## Co₂AgAl₃ [No. 8]
SCAN results
remark: doubtful: it includes the strain energy of another functional's geometry
heat of formation: -0.22 eV/atom

## LaTiNS₂ [No. 24]
PBEsol results
heat of formation: -1.70 eV/atom

## PtSe₂, two-dimensional structure, biaxial strain ε∥ = +1.5%
PBEsol results
E_strain: 4.676 meV per atom
average in-plane stress σ2D (+ tensile, − compressive): 1.382 N/m

## CuCoS₂ [No. 187]
MACE-MPA-0 (machine-learned potential) results
heat of formation: -0.12 eV/atom

## WC [R3m]
vdW-DF-C09 results
D(E) averaged from about 0.2 eV below to about 0.2 eV above EF: 0.421 states/eV per atom
average vF: 4.515 10⁵ m/s

## B20 MnSi [No. 198], +1% uniaxial strain parallel to [110]
AM05 results
computed band gap: 0.00 eV
measured: unstrained MnSi (P213): band gap 0 eV (a metal, no gap)

## MgPbSn2O6 [R3]
MACE-MPA-0 (machine-learned potential) results
remark: without LO-TO splitting
maximum zone-center phonon frequency (no LO-TO splitting): 604 1/cm

## GdOBr [P4/nmm], -3% biaxial strain in the (001) plane
PBE+D3(BJ) results
cell volume per atom: 19.9 Å³ per atom

## WMoS3Te [P3m1], +2.25% shear strain between [1-100] and [0001]
GLLB-SC results
computed minimum direct band gap: 1.456 eV

## CaGe2O5 [P-1]
PBE results
cell volume per atom: 11.9 Å³ per atom
measured: volume 11.35 Å³/atom (diffraction)

## Ta₂NbN₃ [No. 189], shear strain of +3% between the [1-100] and [11-20] directions
PBEsol results
computed band gap: 0.00 eV

## Ni₄PtGe₃ [No. 6]
PBEsol results
D(E) averaged from about 0.2 eV below to about 0.2 eV above EF: 0.498 states/eV per atom

## TaMoCo₃Ni₃ [No. 6], under biaxial strain of -1.5% in the (001) plane
PBE results
maximum first-shell Mo–neighbour separation r_max: 2.637 Å
strain perpendicular to the (001) plane: 1.228 %

## In₄Ga₃As₃Sb₄ [No. 8], at p = 1.5 GPa
LDA results
cell volume per atom: 28.0 Å³ per atom

## Au₃In₂ [No. 164]
PBE results
D(E) averaged from about 0.2 eV below to about 0.2 eV above EF: 0.287 states/eV per atom

## Be3MnAu3Hg [R3], +3% biaxial strain in the (0001) plane
PBE results
net magnetic moment μ: 0.00 μB/atom

## Sr₂CuO₂I₂, two-dimensional structure, biaxial strain ε∥ = -1%
PBE results
WF: 6.06 eV

## HfZrCrN3 [I4mm]
PBE results
remark: doubtful: differences from other cells or methods may come from unequal k-meshes, smearings or other settings
highest spin magnetic moment among all atomic sites: 2.386 Bohr magnetons

## Bi₂YAlO₆ [No. 123]
r2SCAN results
cell volume per atom: 13.3 Å³ per atom

## 2H-Si₀.₅Ge₀.₅, +2.4% uniaxial strain parallel to [11-20]
r2SCAN results
lowest zone-center optical phonon frequency (negative if imaginary): 75.01 1/cm

## Re₂O₄Cl₅ [No. 1]
rev-vdW-DF2 results
heat of formation: -1.14 eV/atom

## Nb₆WC₂O₅ [No. 156]
PET-OMAD-S (machine-learned potential) results
cell volume per atom: 11.8 Å³ per atom

## RbBr₂Cl [No. 123]
PBEsol results
computed minimum direct band gap: 1.627 eV

## Mo4S3Se4Te [P3m1]
rev-vdW-DF2 results
electron effective mass m*: 0.61 m0

## PtNi₃Si₄ [No. 36], -1.6% uniaxial strain parallel to [010]
PBE results
cell volume per atom: 13.0 Å³ per atom

## ordered ZnS₀.₅Se₀.₅ [No. 8]
LDA results
electron effective mass m*: 0.13 m0

## Mg₂ZnO₃ [No. 164], under biaxial strain of -1% in the (11-20) plane
PBEsol+D3 results
computed band gap: 3.15 eV

## Cu₂O [No. 224], -0.75% uniaxial strain parallel to [001]
PBE+D3(BJ) results
lowest zone-center optical phonon frequency (negative if imaginary): 62.88 1/cm

## zincblende GaBi [No. 216], at p = 2 GPa
PET-OMAD-S (machine-learned potential) results
remark: without LO-TO splitting
maximum zone-center phonon frequency (no LO-TO splitting): 184 1/cm

## ordered Hf₀.₅Ti₀.₅O₂ [No. 65]
r²SCAN+D3(BJ)-ATM results
cell volume per atom: 11.4 Å³ per atom

## TiSi₂C₃ [No. 119], under biaxial strain of -2% in the (001) plane
LDA results
cell volume per atom: 10.7 Å³ per atom

## PtNi₂Al₃ [No. 42], +2.4% uniaxial strain parallel to [100]
r2SCAN results
maximum first-shell Al–neighbour separation r_max: 2.468 Å
strain averaged over the two transverse directions: -0.598 %